Computed values

Ruddlesden-Popper SrLa2Al2O7 by HSE => calculated least direct gap 4.68 eV
Cd2P2Se6 (space group C2/m) by HSE => calculated least direct gap 2.49 eV, calculated band gap with spin-orbit coupling 2.05 eV [observed: Cd2P2Se6 (R-3): band gap 2.29 eV]
Ba3Ir(CN)3 (space group P63/m) by HSE => calculated least direct gap 1.72 eV
Ag(AsF6)F (space group Pnma) by HSE => calculated least direct gap 3.03 eV, calculated band gap with spin-orbit coupling 2.87 eV